{"compound": "coesite (O₂Si)", "space_group": "C2/c, monoclinic", "system": "+1% biaxial strain in the (100) plane", "method": "DFT (PBEsol)", "atomic volume [Å3/atom]": 11.8, "lab value": "unstrained O2Si (C2/c): volume = 11.39 Å³/atom (diffraction)"}
{"compound": "tetragonal AlAs₂GaPd₁₀", "space_group": "I4/mmm, tetragonal", "method": "optB86b-vdW", "electronic DOS in a window of about ±0.4 eV centered on the Fermi energy [states/eV per atom]": 0.197}